First-principles data

AgCu5Sn2 (Pm), +0.75% uniaxial strain along [100] by LDA → lattice parameter a 4.865 angstrom, b-axis lattice constant 4.270 angstrom, length of lattice vector c 5.463 angstrom, mass density 9.703 g cm⁻³, avg. NN distance rNN 2.596 angstrom, d_min(Ag–first shell) 2.623 angstrom
BiSbSeTe2 (R3m) by PBE+D3(BJ) → lattice parameter a 4.244 angstrom, length of lattice vector c 29.51 angstrom, mass density 7.197 g cm⁻³, avg. NN distance rNN 3.018 angstrom, d_min(Sb–first shell) 2.994 angstrom, maximum distance from Sb to its first-shell neighbors 3.010 angstrom
Ag2O3 (Fdd2), +1.6% uniaxial strain along [001] by PBE → lattice parameter a 10.55 angstrom, b-axis lattice constant 12.89 angstrom, length of lattice vector c 3.912 angstrom, mass density 6.587 g cm⁻³, avg. NN distance rNN 2.002 angstrom, d_min(Ag–first shell) 1.980 angstrom [lab value: Ag2O3 (Fdd2): a = 10.49, b = 12.869, c = 3.664 Å (diffraction, on the paper's own axes); unstrained Ag2O3 (Fdd2): density 7.084 g/cm³]
CuCr2S2Te2 (Cm) by PBEsol → lattice parameter a 12.58 angstrom, b-axis lattice constant 7.266 angstrom, length of lattice vector c 7.368 angstrom, mass density 5.870 g cm⁻³, avg. NN distance rNN 2.354 angstrom, conventional unit-cell parameter β 125.1 degrees
Cd4CuGaO6 (P2/m) by PBEsol → lattice parameter a 5.552 angstrom, b-axis lattice constant 3.283 angstrom, length of lattice vector c 7.979 angstrom, mass density 7.770 g cm⁻³, avg. NN distance rNN 2.122 angstrom, conventional unit-cell parameter β 93.97 degrees
NiZn2Ta2O8 (C2/c) by PBE+U → lattice parameter a 19.23 angstrom, b-axis lattice constant 5.916 angstrom, length of lattice vector c 5.268 angstrom, conventional unit-cell parameter β 90.20 degrees
NbS2 (R-3m) by PBE+D3(BJ) → lattice parameter a 3.320 angstrom, length of lattice vector c 17.82 angstrom, mass density 4.600 g cm⁻³, avg. NN distance rNN 2.467 angstrom [lab value: NbS2 (rhombohedral, R3m): density 4.4 g/cm³ (298 K)]
Se (P3121), +1.5% biaxial strain in the (0001) plane by PBE+D3(BJ) → lattice parameter a 4.104 angstrom, length of lattice vector c 5.091 angstrom, mass density 5.297 g cm⁻³, avg. NN distance rNN 2.437 angstrom, d_min(Se–first shell) 2.437 angstrom, maximum distance from Se to its first-shell neighbors 2.437 angstrom [lab value: unstrained Se (metallic, P3121): density 4.79 g/cm³ (298 K); unstrained Se (trigonal A8, P3121): a = 4.364, c = 4.959 Å (298 K)]
PdNi3 (P4/mmm), -1.2% uniaxial strain along [110] by PBE → lattice parameter a 2.606 angstrom, length of lattice vector c 14.22 angstrom, mass density 9.712 g cm⁻³, avg. NN distance rNN 2.516 angstrom, d_min(Ni–first shell) 2.459 angstrom, maximum distance from Ni to its first-shell neighbors 2.663 angstrom
Cu2NI (I-4m2), at 8 GPa by LDA → lattice parameter a 3.474 angstrom, length of lattice vector c 11.55 angstrom, mass density 6.386 g cm⁻³, avg. NN distance rNN 1.959 angstrom, d_min(I–first shell) 2.494 angstrom, maximum distance from I to its first-shell neighbors 2.494 angstrom
CoNi3Si4 (Pm), +1.5% biaxial strain in the (010) plane by PBE → lattice parameter a 5.303 angstrom, b-axis lattice constant 3.151 angstrom, length of lattice vector c 5.813 angstrom, mass density 5.937 g cm⁻³, avg. NN distance rNN 2.288 angstrom, d_min(Ni–first shell) 2.284 angstrom
BiTaTe4 (Pmn21), -0.8% biaxial strain in the (001) plane by PBE+D3(BJ) → lattice parameter a 3.823 angstrom, b-axis lattice constant 7.406 angstrom, length of lattice vector c 12.81 angstrom, mass density 8.242 g cm⁻³, avg. NN distance rNN 2.820 angstrom, d_min(Te–first shell) 2.710 angstrom